r2SCAN+D3(BJ) gives W₂SeTe₃ (space group P2₁/m) a volume per atom of 24.9 A^3/atom. mBJ gives BeZnO₂ (space group P3m1) a calculated energy band gap of 2.45 eV. GGA-PBE gives Cs2PbGeBr6 (space group Fm-3m) a calculated energy band gap of 0.87 eV. PET-OMat-S (machine-learned potential) gives NbMoCo2 (space group Cmmm) (remark: without LO-TO splitting) a highest phonon wavenumber at q = 0 (without LO–TO splitting) of 262 cm^-1. GGA-PBE predicts that Mn2PtNi9 (space group P4/mmm) has an average DOS within approximately ±0.4 eV of the Fermi level of 1.195 states/eV per atom, a spin polarisation in the vicinity of the Fermi level of -28.35 % and a maximum site-projected spin moment of 3.369 Bohr magnetons. GGA-PBE predicts that α-NaAlO₂ has a volume per atom of 9.8 A^3/atom. revPBE predicts that RuCo (space group P3m1) has a magnetization M of 0.58 Bohr magnetons per atom. PBE+D3(BJ) gives Mo4S3Se5 (space group P3m1) (-0.8% biaxial strain in the (0001) plane) an out-of-plane strain normal to (0001) of 0.299 %. r2SCAN meta-GGA gives hexagonal perovskite RbNiCl₃ (-2.25% biaxial strain parallel to (0001)) a magnetization M of 0.40 Bohr magnetons per atom. rigid-ion Morse (force field) predicts that Mg₃ZnO₄ (space group Cmmm) (remark: without LO-TO splitting) has a highest phonon wavenumber at q = 0 (without LO–TO splitting) of 704 cm^-1. DFT-LDA predicts that Mo₂CoNi₂ (space group I4mm) (at the lattice parameters of Fe₂CoNi₂) has a magnetization M of 0.32 Bohr magnetons per atom. MACE-MPA-0+D3(BJ) (machine-learned potential) gives GaS (space group P6̄m2) a formation energy of -0.74 eV/atom. As measured, GaS (P63/mmc) has a formation enthalpy of -209.3 kJ/mol, or -1.085 eV/atom (298 K). PW91 predicts that spinel AgIn₅S₈ ((001)-plane biaxial strain: +2%, cell clamped out of plane) (remark: doubtful) has an average DOS within approximately ±0.4 eV of the Fermi level of 0.062 states/eV per atom. vdW-DF-cx predicts that SnGeO₂ (space group P4/nmm) has a calculated Eg^dir of 1.911 eV. DFT-LDA predicts that CePb₂TaO₆ (space group R3) (remark: doubtful: it includes the strain energy of another functional's geometry) has a formation energy of -2.46 eV/atom. GGA-PBE predicts that RbAlO₂ (space group Fd3̄m) (at the lattice parameters of KAlO₂) (remark: doubtful) has a hole eff. mass (directional harmonic avg.) of 1.730 m₀. GGA-PBEsol gives Ag2ZnSnS4 (space group I-42m) (+5.4% shear strain between [110] and [001]) (remark: without LO-TO splitting) a highest phonon wavenumber at q = 0 (without LO–TO splitting) of 334 cm^-1. PET-MAD-S 1.6 (machine-learned potential) predicts that SnSi₂ (space group Cm) (at the lattice parameters of GeSi₂) has a Hill shear modulus of 32.85 GPa and an aggregate Young's modulus Y (VRH) of 90.98 GPa. rev-vdW-DF2 gives h-BN (space group P63/mmc) (-0.75% biaxial strain in the (0001) plane) (remark: doubtful) a hole eff. mass (directional harmonic avg.) of 0.923 m₀. GGA-PBE gives AlVO₄ (space group I4̄m2) (+1% biaxial strain parallel to (100)) a volume per atom of 10.6 A^3/atom. rev-vdW-DF2 predicts that beta-SnSe (space group Cmcm) (+1.5% biaxial strain in the (010) plane) has a volume per atom of 27.6 A^3/atom. When unstrained SnSe (Fm-3m) is measured, the volume is 27.27 Å³/atom (diffraction). PBE+D3(BJ) predicts that TaWS4 (space group P-3m1) has a formation energy of -1.04 eV/atom. GGA-PBEsol gives zircon-type ScPO4 (space group I41/amd) (-0.5% biaxial strain in the (001) plane) a unit-cell parameter a of 6.552 angstrom, a c-axis lattice parameter of 5.805 angstrom, a density ρ of 3.729 g/cm^3, an average distance from each atom to its closest neighbor of 1.643 angstrom, a min. P–1NN distance of 1.544 angstrom and a first-shell P bond distance (max.) of 1.544 angstrom. In experiments on unstrained ScPO4 (I41/amd), a = 6.573, c = 5.792 Å (powder X-ray diffraction). In experiments on unstrained ScPO4 (pretulite, I41/amd), the density is 3.71 g/cm³ (calculated from X-ray cell). WC predicts that SiGe (space group P-6m2) (remark: doubtful: the gap is so narrow that the bands may be crossed or inverted) has a calculated energy band gap of 0.06 eV. In the lab, Si0.5Ge0.5 (alloy, amorphous) shows an optical gap of 1.43 eV (film, hydrogenated a-Si,Ge:H, about 50 at.% Ge, magnetron sputtered, Tauc plot).